DFT results

Compound, Space group, System, Functional, Remark, Result, observed
MnSi2, P4/mmm, -, PET-OMat-S (machine-learned potential), without LO-TO splitting, maximum zone-center phonon frequency (no LO-TO splitting) 454 cm-1, -
AgNi3Co4, P2/m, -, EAM (force field), without LO-TO splitting, maximum zone-center phonon frequency (no LO-TO splitting) 305 cm-1, -
AgNiCo3Nb, Cc, -, HSE06, -, total magnetic moment per atom 0.8 μB per atom, -
Ba5B3O9F, Cm, -, PBEsol, -, formation energy -3.0 eV atom⁻¹, -
C2H3N, P21/c, -, vdW-DF2, -, min. optical phonon freq. at Γ (imag. as negative) 66.61 cm-1, -
Ni2Sc2Ge3, Cmcm, -, r2SCAN, -, longest center-to-vertex distance in the Ni coordination polyhedron 2.883 Å, -
Al4InN2P3, I-4m2, lattice fixed to that of GaAl4N2P3, PBEsol, -, density of states within about 0.2 eV of the Fermi energy 0.104 states/eV per atom, -
Hf5Cd3, P4/mmm, -, PET-OMat-S (machine-learned potential), -, min. optical phonon freq. at Γ (imag. as negative) 38.23 cm-1, -
MoTiW2Te8, Pmm2, -, r²SCAN+rVV10, -, lattice constant a 3.581 Å; unit cell dimension c 6.240 Å; D_calc 8.098 g/cc; mean NN distance 2.733 Å, -
Pd4ZrHf3Ge4, Pm, (001)-plane biaxial strain: -1%, r2SCAN, -, volume 17 Å3/atom, -
CoBaC2O6, R-3m, FM state, r²SCAN+rVV10, -, total magnetic moment per atom 0.3 μB per atom, -
C6H4BCl3N2Se, C2/m, 6 GPa, r²SCAN+D3(BJ), -, orientationally averaged effective hole mass (harmonic average) 1.378 m₀, -
Sn5Ag3, Cm, -, HSE06, -, density of states within about 0.2 eV of the Fermi energy 0.346 states/eV per atom, -
cubic spinel In2CdO4, -, 12 GPa, SevenNet-l3i5 (machine-learned potential), -, volume 13 Å3/atom, In2CdO4 (Fd-3m) at ambient pressure: volume 13.75 Å³/atom (diffraction)
Cu3AsS3Se, Cm, -, r2SCAN, -, formation energy -0.3 eV atom⁻¹, -
Ga3Zn4CuY2, P-4m2, -, MGGAC, -, density of states within about 0.2 eV of the Fermi energy 0.312 states/eV per atom, -